Task: estimate the DFT-PBEsol result for Ge substituting for Bi (4-fold site) in Ba2Pd4SbBi3 (space group C222) (1 in 9).
Answer: energy of substitution -0.20 eV

Q: What does hybrid DFT (HSE06) give for Pb on the Ge site (Pb_Ge) in La4GeAs2 (space group I-42d, no. 122) (1 in 4)?
A: The energy of substitution is 0.53 eV.

Q: What does DFT (r2SCAN) give for CrMn2Co (space group Fm-3m, no. 225) (remark: doubtful)?
A: The mean density of states in a window of roughly ±0.4 eV centred on EF is 0.310 states/eV per atom, the spin polarization around the Fermi energy is 85.61 % and the maximum local spin moment is 3.417 Bohr magnetons.

Q: What does DFT (LDA) give for Se on the P site (Se_P) in Al4N3P (space group P3m1, no. 156) (1 in 4) (remark: doubtful: it includes the strain energy of another functional's geometry)?
A: The energy of substitution is 0.42 eV.

Q: What does DFT-PBEsol give for CuAg3Hg2Si2Se4Te4 (space group C2, no. 5)?
A: The median optical transition energy is 2.898 eV and the Cu2HgSiSe2Te2–Ag2HgSiSe2Te2 mixing energy (Aem2 endmembers as reference) is -6.012 meV atom⁻¹.

Task: estimate the SevenNet-l3i5 (machine-learned potential) result for HfZr3Mo4Si4 (space group Pm, no. 6).
Answer: V/N 16.9 Å³/atom

Task: estimate the DFT (LDA) result for the (100) surface of In3P2As (space group Pmn21) (10.5 Å film) (remark: doubtful: it includes the strain energy of another functional's geometry).
Answer: surface energy γ 0.76 J/m2

Task: estimate the hybrid DFT (HSE06) result for a slab model of the (100) surface of MgScHf (about 8 Å thick).
Answer: computed band gap 0.00 eV

Q: What does N12 give for Co on the Pd site (Co_Pd) in Ca3Pd2Ag7 (space group R-3m, no. 166) (16.7% Co)?
A: The mean density of states in a window of roughly ±0.4 eV centred on EF is 0.506 states/eV per atom, the spin polarization around the Fermi energy is -18.56 %, the net spin magnetic moment per cell is 1.417 Bohr magnetons and the maximum local spin moment is 1.555 Bohr magnetons.

Task: estimate the rVV10 result for a sheet of ZrGeSSe3 (space group Cmc21) (2 layers).
Answer: ionization energy 5.19 eV

Q: What does hybrid DFT (HSE06) give for the (001) facet of LiYS2 (space group I41/amd, no. 141) (11.0 Å film)?
A: The computed lowest direct bandgap is 3.101 eV.

Q: What does hybrid DFT (HSE06) give for the (11-20) facet of In3Ga2P4Sb (space group R3m, no. 160) (6.2 Å film) (remark: doubtful: it includes the strain energy of another functional's geometry)?
A: The surface energy γ is 0.56 J/m2.

Task: estimate the DFT-PBEsol result for the (110) facet of CoCuInBi (space group Pmc21, no. 26) (12.9 Å film).
Answer: surface energy γ 0.89 J/m2

Q: What does mBEEF give for the (111) surface of Ti3Te (space group Pm-3m) (9.4 Å film)?
A: The work function is 3.89 eV.

Task: estimate the BEEF-vdW result for Pb2Sn2SeTe3 (space group C2/m, no. 12) (remark: doubtful: it includes the strain energy of another functional's geometry).
Answer: formation energy -0.38 eV per atom

Q: What does DFT (r2SCAN) give for Co2TiO4 (space group Imma) (remark: not the ground state)?
A: The maximum local spin moment is 2.632 Bohr magnetons.
Experiment gives Co2TiO4 (alloy, Fd-3m) an ordered moment of 2.11 μB (for Co, 1.6 K, neutron powder diffraction).

Task: estimate the DFT (r2SCAN) result for a neutral Sb antisite on the Cu site (Sb_Cu) in EuCuSb (space group P63/mmc, no. 194) (24-atom cell) (remark: doubtful: the average over energy may be far from the value at the Fermi level itself, and can even change the other way).
Answer: mean density of states in a window of roughly ±0.4 eV centred on EF 1.680 states/eV per atom and spin polarization around the Fermi energy 93.38 %

Task: estimate the DFT (LDA) result for Ag2TeI4 (space group I4/m, no. 87).
Answer: electron effective mass 0.56 mₑ

Q: What does DFT-PBEsol give for SrZn2 (space group P63/mmc, no. 194)?
A: The mean density of states in a window of roughly ±0.4 eV centred on EF is 0.524 states/eV per atom.

Task: estimate the r2SCAN+rVV10 result for P on the Sn site (P_Sn) (site 5 of 6) in Sn3GeSi2 (space group P3m1, no. 156) (1 in 18).
Answer: computed occupied-unoccupied gap 0.000 eV

Q: What does r2SCAN+SOC give for the (100) surface of YPt2Si (space group Pnma) (10.9 Å film)?
A: The work function is 4.88 eV.

Q: What does HSE06+D3(BJ) give for a neutral S vacancy (site 2 of 3) in Pt4S3Te5 (space group P3m1) (36-atom cell, from the pure elements) (remark: doubtful: it includes the strain energy of another functional's geometry)?
A: The E_form is 1.97 eV.

Q: What does hybrid DFT (HSE06) give for the (010) surface of Cd3Se2Te (space group Fdd2) (13.2 Å film)?
A: The surface energy γ is 0.26 J/m2.

Q: What does hybrid DFT (HSE06) give for a neutral Si antisite on the Ni site (Si_Ni) (next to 3 Ge and 3 Ni) in Sr2Ni4GeSi (space group P-3m1, no. 164) (32-atom cell)?
A: The mean density of states in a window of roughly ±0.4 eV centred on EF is 0.413 states/eV per atom.